Crystal & Symmetry & Case & Method & Remark & Result & lab value \\
\hline
tetragonal SnSiS & P4/nmm & 6 GPa & rSCAN & - & density of states within about 0.2 eV of the Fermi level 0.200 states/eV per atom & - \\
3R-tungsten disulfide & R3m & under uniaxial strain of +1.6% in the [11$\bar{2}$0] direction & GFN1-xTB (tight binding) & - & volume 17 Å³ per atom & unstrained WS2 (R3m): volume = 17.74 Å³/atom (diffraction) \\
cubic MgNiCr$_{4}$O$_{8}$ & F$\bar{4}$3m & (111) plane strained biaxially by +2.4% & PBEsol & doubtful & density of states within about 0.4 eV of the Fermi level 0.584 states/eV per atom; spin polarisation near the Fermi level 14.52 %; energy relative to the unstrained cell 9.787 meV/atom & - \\
rhombohedral Hf$_{3}$SSe$_{5}$ & R3 & (0001) plane strained biaxially by +0.5% & r²SCAN+D3(BJ) & - & strain normal to the (0001) plane -0.217 % & - \\
trigonal hafnium disulfide (HfS$_{2}$) & P$\bar{3}$m1 & at the lattice parameters of HfSe$_{2}$ & r²SCAN+D3(BJ) & without LO-TO splitting & highest zone-center phonon frequency 312 cm⁻¹ & unstrained HfS2 (1T, P-3m1): highest zone-centre phonon = 337.4 cm⁻¹ (single crystal, 300 K, Raman scattering) \\
Li2PdIn & F-43m & on the lattice of Li2PdAl & PBE & - & mean distance to the nearest neighbour 2.642 Å; mean distance from the In site to its 8 nearest neighbours 2.642 Å & - \\
Pb3WO5BrCl & Cmcm & -3% biaxial strain in the (010) plane & r²SCAN & - & hole mass (harmonic mean over directions) 0.762 m_e; mean in-plane stress, positive in tension -2.942 GPa & - \\
In2GaAlS6 & R3 & - & PBEsol & - & mean electron effective mass 0.11 electron masses & - \\
orthorhombic In$_{2}$ScN$_{3}$ & Cmc2$_{1}$ & - & PET-OMat-S+D3(BJ) (machine-learned potential) & without LO-TO splitting & highest zone-center phonon frequency 592 cm⁻¹ & - \\
Rb3Gd2Cl9 & P-3m1 & - & PBE+U & - & net magnetic moment 1.0 μB per atom & - \\
Mg2GeSiN4 & Pc & - & r²SCAN & without LO-TO splitting & highest zone-center phonon frequency 894 cm⁻¹ & - \\
tetragonal chromium tantalate (CrTaO$_{4}$) & I4$_{1}$md & FM spin arrangement & PBEsol & - & lattice constant a 6.577 Å; lattice constant c 5.969 Å; density 7.639 g/cm³; mean distance to the nearest neighbour 1.943 Å & - \\
Y$_{2}$C$_{2}$IBr & - & isolated sheet, in-plane uniaxial ε = -1.5%, ⊥ shortest lattice translation & PBE & - & transverse strain in the plane 0.079 % & - \\
hexagonal Ba$_{2}$Sr$_{2}$Co$_{3}$F$_{14}$ & P$\bar{6}$2m & - & PBE+U & - & lattice constant a 7.111 Å; lattice constant c 7.216 Å & - \\
trigonal ordered MoS$_{0.25}$Se$_{1.75}$ & P3m1 & (0001) plane strained biaxially by -1.5% & GFN1-xTB (tight binding) & doubtful: it relaxed to a cell whose proportions differ from the given one's by over 8% & mean electron effective mass 0.94 electron masses & - \\
trigonal Li$_{2}$ScAlO$_{4}$ & P$\bar{3}$m1 & - & rigid-ion Morse (force field) & without LO-TO splitting & highest zone-center phonon frequency 1095 cm⁻¹ & - \\
orthorhombic HfFe$_{6}$Ga$_{6}$ & Immm & - & PBE & - & calculated band gap 0.0 eV & - \\
calcite calcium carbonate & R$\bar{3}$c & 2 GPa & r²SCAN & - & volume 12 Å³ per atom & CaCO3 (R-3c) at ambient pressure: volume = 12.20 Å³/atom (diffraction) \\
rhombohedral lithium metaarsenate (LiAsO$_{3}$) & R$\bar{3}$c & (0001) plane strained biaxially by +1.5% & HSE06@PBE & - & calculated smallest direct gap 4.217 eV & - \\
trigonal InGaAlN$_{3}$ & P3m1 & - & PW91 & doubtful & hole mass (harmonic mean over directions) 0.358 m_e & - \\
TaMoS$_{2}$Se$_{2}$ & - & isolated sheet, isotropic in-plane strain of +1% & r²SCAN & - & density of states within about 0.2 eV of the Fermi level 0.356 states/eV per atom & - \\
Ge9Si & R3m & +3% biaxial strain in the (10-10) plane & PBE & - & strain normal to the (10-10) plane -1.354 % & - \\
TaVO4 & Cmmm & +1.6% biaxial strain in the (001) plane, other dimensions held & PBE & - & net magnetic moment 0.3 μB per atom & - \\
trigonal W$_{2}$Mo$_{2}$S$_{7}$Se & P3m1 & - & r²SCAN+D3(BJ) & - & lattice constant a 3.185 Å; lattice constant c 24.89 Å; density 6.555 g/cm³; mean distance to the nearest neighbour 2.414 Å; shortest distance from S to its first shell of neighbours 2.401 Å; longest distance from S to its first shell of neighbours 2.409 Å & - \\